Calculated properties

compound	symmetry	system	theory	remark	result	experiment
ScFeO3	R32	-	GGA-PBE	not the ground state	net magnetization 1.00 μB/atom	-
(110)-oriented CsCl-type AuMg surface	-	4.6 Å thick film	GGA-PBEsol	-	E_surf 0.97 J m-2	-
NiCu6	C2/m	-	GGA-PBE	-	N(E) within ~0.2 eV of EF 0.429 states/eV per atom	-
MgMn2Te3	P-3m1	Bi dopant on a Mn site (next to 1 Mg, 1 Mn and 6 Te), substituted fraction x = 1/12	GGA-PBE	doubtful: the moment doesn't fit the electron count, so bands are partly filled on this k-mesh	net spin magnetization integrated over the cell 4.255 μ_B; largest local spin magnetic moment μ_spin 4.259 μ_B	-
WPtPd	Imm2	under -1.2% of biaxial strain in the (001) plane (on the ordered crystal's own axes)	AM05	-	N(E) within ~0.4 eV of EF 0.518 states/eV per atom	-
Al3N2As	Imm2	neutral As vacancy, 30-atom cell, from the pure elements	r²SCAN+SOC	doubtful: it includes the strain energy of another functional's geometry	energy of formation 1.49 eV	-
(11-20)-oriented 1T-PtTe2 surface	-	8.1 Å thick film	GGA-PBE	-	work function Φ 4.88 eV	PtTe2 (1T, P-3m1): work function 4.65 eV (single crystal, (001) face, ultraviolet photoelectron spectroscopy)
Mg2Zn	-	(001) film, about 10 Å thick ({0001} on the underlying hexagonal axes), with Ag for the outermost Mg	LDA	-	computed band gap Eg 0.00 eV	-
monoclinic LaNbO4	-	-	GGA-PBEsol	-	enthalpy of formation -3.21 eV atom⁻¹	-
RbYS2	R-3m	-	HSE	-	computed widest DOS gap near the Fermi level EF 3.425 eV; computed highest occupied to lowest unoccupied eigenvalue gap 3.425 eV	RbYS2 (R-3m): band gap 4.04 eV (doped, band edge in photoluminescence excitation)
(010)-oriented BiInS3 surface	P21/m	5.8 Å thick film	GGA-PBEsol	-	valence band maximum below the vacuum level 5.42 eV	-
(11-20)-oriented Ti2AlC MAX phase surface	P63/mmc	7.7 Å thick film	GGA-PBE	-	work function Φ 3.19 eV	-
PtSSe	C2/m	2D slab, N = 2 layers	LDA	-	computed Eg^dir 0.982 eV	-
SnSi2O6	C2	-	GGA-PBE	-	εs 5.7	-
ordered Sn0.125Si0.375Ge0.5	P3m1	neutral interstitial Sn, 32 atoms/cell	LDA	-	largest displacement magnitude among host-lattice atoms 1.852 Å	-
ScIn2AlO6	R3	-	GGA-PBEsol	-	unit-cell parameter a 5.276 Å; unit cell dimension c 14.06 Å	-